Experiment gives BaTiF6 (R-3m) a = 7.368, c = 7.252 Å (single crystal, single-crystal X-ray diffraction). rhombohedral barium hexafluorotitanate [No. 166] was studied in r2SCAN, where its mass density equals 4.356 g/cm3, its mean nearest-neighbour (NN) spacing equals 1.989 Å, its lattice parameter a equals 7.396 Å, its cell length c equals 7.224 Å and its average distance from the Ti site to its 6 nearest neighbors equals 1.876 Å.
tetragonal Ga3As2Sb [No. 119] was studied in PBEsol, where its single-crystal elastic constant C44 equals 46.08 GPa, its νH equals 0.249, its hardness (Vickers, empirical estimate) equals 5.578 GPa, its speed of sound (longitudinal, polycrystalline) equals 4.523 km/s, its transverse elastic wave velocity in the polycrystal equals 2.614 km/s and its Debye temperature (elastic) equals 297.0 K.